DFT results

Compound & Space group & System & Functional & Remark & Result & experiment \\
\hline
CuAu-ordered InGaSb2 & P-4m2 & - & PBEsol & - & total energy with respect to the P3m1 structure -15.19 meV atom⁻¹ & - \\
Nb$_2$O$_8$Sr$_3$ & R$\bar{3}$m, #166 & - & r²SCAN & doubtful & harmonic average of the effective mass of holes over crystal directions 2.307 mₑ & - \\
Sb$_2$Se$_3$ & C2/m, #12 & - & r²SCANh & - & computed band gap E$_g$ 1.20 eV & Sb2Se3 (orthorhombic, Pnma): band gap = 1.2 eV \\
BiBr$_5$ISb & - & two-dimensional (2D) nanosheet, biaxially strained in plane by +2.25% & LDA & - & strain-induced change in total energy 2.981 meV atom⁻¹; mean in-plane stress (σ$_{xx}$ + σ$_{yy}$)/2 (negative in compression) 0.372 N/m & - \\
CdPbSSe & R3m, #160 & biaxially strained by +1.5% in the (11$\bar{2}$0) plane & PBEsol & - & electron effective mass m* 0.21 mₑ & - \\
LiCl & P63mc & - & SCAN & - & cell volume per atom 20.3 Å3/atom & LiCl (Fm-3m): volume = 17.00 Å³/atom (diffraction) \\
L12 NaPb$_3$ & - & - & MACE-MPA-0 (machine-learned potential) & - & ΔH$_f$ -0.12 eV atom⁻¹ & - \\
wurtzite GaSb & P63mc & on the lattice of AlSb & PBE & doubtful & Voigt–Reuss–Hill shear modulus 25.65 GPa; polycrystalline Young's modulus (Hill) 64.48 GPa; elastic tensor component C$_{11}$ 79.65 GPa; elastic tensor component C$_{12}$ 33.21 GPa; elastic tensor component C$_{13}$ 18.19 GPa; elastic tensor component C$_{33}$ 99.81 GPa & unstrained GaSb (F-43m): shear modulus = 34.2 GPa (isotropic average of measured elastic constants); unstrained GaSb (sphalerite, F-43m): Young's modulus = 76 GPa \\
O$_3$PbZr & P4mm, #99 & - & PBE & - & ΔH$_f$ -2.50 eV atom⁻¹ & - \\
Nb$_5$Si$_3$ & I4/mcm, #140 & - & PBE & - & D(E) averaged from about 0.4 eV below to about 0.4 eV above E$_F$ 0.421 states/eV per atom & - \\
Al$_8$Fe$_4$Zr & I4/mmm, #139 & AFM stacking of FM (110) layers & PBEsol & - & cell volume per atom 13.7 Å3/atom & - \\
Ga$_5$In$_2$N$_7$ & I$\bar{4}$m2, #119 & biaxially strained by +1.6% in the (001) plane & PBEsol & - & out-of-plane strain normal to (001) -1.857 % & - \\
Si2N2O & Cmc21 & - & PBE+D3(BJ) & - & mean clamped-ion dielectric constant 3.358; directionally averaged long-wavelength refractive index 1.832 & refractive index = 1.74 (at 589 nm, least principal value) \\
AlO$_3$Y & R32, #155 & 4 GPa & PBEsol & - & volume change -2.131 % & - \\
RuCoNi2Si8 & P2/m & -3% biaxial strain in the (001) plane & PET-OMat-S (machine-learned potential) & - & cell volume per atom 13.4 Å3/atom & - \\
ordered In$_{0.75}$Ga$_{0.25}$Te & P3m1, #156 & - & PBEsol+D3 & - & elastic tensor component C$_{44}$ 10.03 GPa; ν$_{VRH}$ 0.260 & - \\